Computed values

Q: What does DFT-r2SCAN give for the (010) face of Pb6SeS5 [C2/m, no. 12] (slab thickness = 19.2 Å)?
A: The conduction band minimum below the vacuum level is 4.0 eV.

Q: What does DFT-r2SCAN give for the (010) face of In3GaP4 [Cm, no. 8] (slab thickness = 4.1 Å)?
A: The conduction band minimum below the vacuum level is 3.5 eV.

Task: estimate the DFT-r2SCAN result for the (0001) face of ilmenite-type NiTiO3 (slab thickness = 9.2 Å).
Answer: conduction band minimum below the vacuum level 3.8 eV

Q: What does PBE0@PBE give for the (100) face of Li2CN2 [I4/mmm, no. 139] (slab thickness = 5.6 Å)?
A: The conduction band minimum below the vacuum level is 1.0 eV.

Task: estimate the DFT (LDA) result for a two-dimensional structure of SnSSe [P-3m1, no. 164] (1L) (remark: doubtful).
Answer: conduction band minimum below the vacuum level 5.7 eV

Q: What does revTPSS give for the (110) face of RhTaO4 [I4_1md, no. 109] (slab thickness = 4.7 Å)?
A: The conduction band minimum below the vacuum level is 6.1 eV.

Task: estimate the rev-vdW-DF2 result for a two-dimensional structure of SnPt2Se6 [C2/m, no. 12] (2 ML).
Answer: conduction band minimum below the vacuum level 4.7 eV

Q: What does PBE+D3 give for a two-dimensional structure of BiSbS3 [R3m, no. 160] (1L) (remark: doubtful)?
A: The conduction band minimum below the vacuum level is 5.2 eV.

Measurements on HgTe (F-43m) find an electron affinity of 5.5 eV.
Q: What does DFT-PBE give for the (110) face of zinc-blende HgTe (slab thickness = 13.8 Å)?
A: The conduction band minimum below the vacuum level is 4.4 eV.

Q: What does DFT-PBE give for the (0001) surface of beta-Ge3N4 [P63/m] (6.2 Å film)?
A: The conduction band minimum below the vacuum level is 5.0 eV.

As measured, the (110) surface of InAs (F-43m) has an electron affinity of 4.9 eV (single crystal, (110) face, photoelectric threshold minus gap).
Q: What does DFT-r2SCAN give for the (110) face of zinc-blende InAs [F-43m, no. 216] (slab thickness = 8.8 Å)?
A: The conduction band minimum below the vacuum level is 4.1 eV.

Task: estimate the DFT (LDA) result for a two-dimensional structure of 4H-CdI2 (3 ML).
Answer: conduction band minimum below the vacuum level 4.2 eV

Task: estimate the DFT-PBE result for the neutral Te vacancy (next to 3 Ge) in a sheet of GeBiSbTe4 (28 atoms/cell) (remark: doubtful).
Answer: conduction band minimum below the vacuum level 4.6 eV

In the lab, AgBr (Fm-3m) shows an electron affinity of 3.5 eV (approximate value).
Task: estimate the DFT-PBE result for the (11-20) face of wurtzite AgBr (slab thickness = 17.4 Å).
Answer: conduction band minimum below the vacuum level 4.6 eV

Q: What does DFT-PBE give for the (100) surface of TiSiO4 [Cmmm] (15.6 Å film)?
A: The conduction band minimum below the vacuum level is 6.5 eV.

Task: estimate the DFT-PBE result for the (11-20) face of CdHgSTe [R3m, no. 160] (slab thickness = 8.7 Å).
Answer: conduction band minimum below the vacuum level 4.4 eV

Q: What does DFT-PBE give for the (11-20) face of GeSiCSn [P3m1, no. 156] (slab thickness = 3.7 Å)?
A: The conduction band minimum below the vacuum level is 3.9 eV.

Task: estimate the DFT-PBEsol result for the (001) face of tetragonal γ-LiAlO2 (slab thickness = 4.7 Å).
Answer: conduction band minimum below the vacuum level 2.6 eV

Task: estimate the DFT-PBE result for the (101) face of KInTe2 [I4/mcm, no. 140] (slab thickness = 11.1 Å).
Answer: conduction band minimum below the vacuum level 3.2 eV

Q: What does DFT-HSE06 give for a sheet of GeSb2Se4 [R3m] (1 layer) (remark: doubtful)?
A: The conduction band minimum below the vacuum level is 5.5 eV.

Task: estimate the DFT (LDA) result for the (100) surface of CdZn2S2Se [I-4m2] (9.9 Å film).
Answer: conduction band minimum below the vacuum level 4.3 eV

Q: What does PBE+D3(BJ) give for a sheet of MgPb3I8 [P2/m] (1 layer)?
A: The conduction band minimum below the vacuum level is 3.5 eV.

Q: What does LAK give for a sheet of SnSb2Te4 [R-3m] (2 layers)?
A: The conduction band minimum below the vacuum level is 4.0 eV.

Experimentally, the (110) surface of GaP (F-43m) has an electron affinity of 3.45 eV (single crystal, (110) face, cleaved surface, approximate preliminary value, photoemission).
Q: What does WC give for the (110) face of zinc-blende GaP (slab thickness = 3.8 Å)?
A: The conduction band minimum below the vacuum level is 3.8 eV.

Task: estimate the DFT-PBE result for the (100) surface of In3PSb2 [I-4m2] (9.1 Å film).
Answer: conduction band minimum below the vacuum level 4.1 eV

Task: estimate the HSEsol result for the (100) surface of GeSiO4 [P-421m] (8.6 Å film).
Answer: conduction band minimum below the vacuum level 5.0 eV

Q: What does DFT-PBE give for a two-dimensional structure of WSTe [P6_3mc, no. 186] (2 ML) (remark: doubtful)?
A: The conduction band minimum below the vacuum level is 2.9 eV.

As measured, AlAs (zincblende, F-43m) has an electron affinity of 3.5 eV (298 K).
Q: What does HSE06@PBE give for the (110) face of zinc-blende AlAs [F-43m, no. 216] (slab thickness = 10.1 Å)?
A: The conduction band minimum below the vacuum level is 4.3 eV.

Q: What does DFT-HSE06 give for the (110) face of In4Se3 [Pnnm, no. 58] (slab thickness = 9.3 Å) (remark: doubtful: the step to a band edge, which was taken from another method's bands, may not hold here)?
A: The conduction band minimum below the vacuum level is 4.2 eV.

Q: What does DFT-PBE give for the (110) face of β-Y2Si2O7 [C2/m, no. 12] (slab thickness = 16.3 Å)?
A: The conduction band minimum below the vacuum level is 2.1 eV.

Experimentally, CdS (P63mc) has an electron affinity of 4.8 eV (single crystal, photoemission).
Q: What does DFT-PBEsol give for the (110) face of cubic CdS [F-43m, no. 216] (slab thickness = 14.4 Å)?
A: The conduction band minimum below the vacuum level is 4.6 eV.

Q: What does DFT-PBE give for the (11-20) surface of SnSi2Ge3 [P3m1] (8.1 Å film, hydrogen-capped)?
A: The conduction band minimum below the vacuum level is 3.4 eV.